- omega-phase Ti, 12 GPa: GGA-PBEsol lattice constant a 4.372 Å, lattice constant c 2.724 Å, density 5.288 g/cm³, mean distance to the nearest neighbour 2.591 Å, shortest distance from Ti to its first shell of neighbours 2.524 Å, longest distance from Ti to its first shell of neighbours 2.868 Å; vs experiment: Ti (P63/mmc) at ambient pressure: density 4.5 g/cm³ (298 K); Ti (ω, hP2, P6/mmm) at ambient pressure: a = 4.625, c = 2.813 Å (metastable, decompressed)
- niningerite (MgS): GW (G0W0@PBE) calculated band gap 4.25 eV
- dolomite CaMgC2O6 in R-3: r²SCAN calculated band gap 5.76 eV
- GaAl2PSb2 in P3m1: GGA-PBE (remark: doubtful: the gap is so narrow that the bands may be crossed or inverted) calculated band gap 0.12 eV
- rhombohedral ordered Mg0.5Zn0.5Se in R-3m, sheared by +3.38% between the [11-20] and [0001] axes: GGA-PBEsol (remark: doubtful) hole mass (harmonic mean over directions) 0.508 m_e
- EuGe2-type Ge2Sr: GGA-PBEsol lattice constant a 4.111 Å, lattice constant c 5.071 Å, density 5.211 g/cm³, mean distance to the nearest neighbour 2.756 Å; vs experiment: a = 4.104, c = 5.165 Å (diffraction)
- cubic AsCoTi in F-43m, same cell size and shape as TiCoSb: GGA-PBEsol mean distance to the nearest neighbour 2.519 Å, mean distance from the As site to its 4 nearest neighbours 2.519 Å
- rhombohedral ordered Ga0.75Al0.25P in R3m: GGA-PBEsol (remark: without LO-TO splitting) highest zone-center phonon 446 cm⁻¹
- antiperovskite BrK3O: GGA-PBEsol bulk modulus 22 GPa
- rock-salt SbY in Fm-3m: GGA-PBEsol volume 28.6 Å³ per atom; vs experiment: volume 29.28 Å³/atom (diffraction)
- cubic BaF2 in Fm-3m: DFT-LDA volume 18.4 Å³ per atom; vs experiment: volume 19.86 Å³/atom (diffraction)
- L21 AlNi2Zr: GGA-PBEsol calculated band gap 0.00 eV; vs experiment: band gap 0 eV (Heusler, a metal, no gap)
- tetragonal ordered AgIn0.5Ga0.5 in P4/mmm: r2SCAN+rVV10+SOC (remark: doubtful) mean Fermi velocity 11.70 10⁵ m/s
- cubic PY in Fm-3m, same cell size and shape as LaP: GGA-PBE density of states within about 0.2 eV of the Fermi level 0.069 states/eV per atom
- tetragonal Al2NbRu3 in P4/mmm: GGA-PBEsol elastic constant C33 392.2 GPa, elastic constant C44 99.38 GPa, Drude plasma energy (mean over directions) 4.888 eV, Drude plasma energy (in the basal plane) 4.976 eV, Drude plasma energy (along c) 4.705 eV, resistivity times mean free path, ρλ (mean over directions) 13.19 10⁻¹⁶ Ω m²
- tetragonal BeS2Zn in P-4m2: r²SCAN hole mass (harmonic mean over directions) 0.461 m_e
- rhombohedral CHfZr in R3m: r²SCAN phonon-limited resistivity at 300 K 30.0 μΩ cm
- tetragonal AgAlTe2 in I-42d: GGA-PBEsol (remark: without LO-TO splitting) highest zone-center phonon 312 cm⁻¹
- fluorite-type O2Sn: rigid-ion Morse (force field) volume 10.9 Å³ per atom; vs experiment: O2Sn (P42/mnm): volume 11.91 Å³/atom (diffraction)
- trigonal As2O6Sr in P-31m: GGA-PBEsol formation energy -1.90 eV per atom
- tetragonal TaW7 in P-4m2: PET-MAD-S 1.6 (machine-learned potential) lowest optical phonon at the zone centre (negative if imaginary) 105.9 cm⁻¹
- tetragonal C4HfTa3 in I4/mmm, same cell size and shape as Ta3NbC4: GGA-PBE density of states within about 0.2 eV of the Fermi level 0.277 states/eV per atom
- cubic TeZn in F-43m, (001) plane strained biaxially by -1%: PBE0 calculated band gap 2.92 eV; vs experiment: unstrained TeZn (sphalerite, F-43m): band gap 2.25 eV (at Γ)
- trigonal As2CaMg2 in P-3m1, 2 GPa: GGA-PBEsol lowest optical phonon at the zone centre (negative if imaginary) 115.4 cm⁻¹, mean electronic relative permittivity 9.134, mean lattice thermal conductivity at 300 K 7.075 W/(m K), lattice thermal conductivity across the c axis at 300 K 7.237 W/(m K), lattice thermal conductivity along the c axis at 300 K 6.752 W/(m K), mean lattice thermal conductivity at 300 K with a single isotope of each element 7.157 W/(m K)